DFT results

formula	space group	case	functional	result	experiment
Sc2RhAl3	R-3m, rhombohedral	-	r2SCAN meta-GGA	magnetization M 0.0 μB per atom	-
rosiaite-type PbSb2O6	-	-	HSE06 hybrid DFT	theoretical bandgap energy 3.3 eV	band gap 3.54 eV (powder, UV-vis diffuse reflectance)
CsCaBi	Pnma, orthorhombic	-	HSE06 hybrid DFT	theoretical direct band gap 1.74 eV	-
Ba2NiTeO6	P-3m1	-	r2SCAN+U	ρ_calc 6.14 g/cm³; E_compound − E_competing phases 73 meV/atom	-
Zr3Fe3Ga2Si	P-62m	no spin	DFT (PBE)	heat of formation -0.5 eV per atom	-
Cs2WSe4	Fd-3m, cubic	-	HSE06 hybrid DFT	theoretical bandgap energy 2.5 eV	-
Ru2ClF5	C2	-	r2SCAN+rVV10	heat of formation -1.7 eV per atom	-
LaI2	P-3m1, trigonal	-	vdW-DF-cx	magnetization M 0.0 μB per atom	-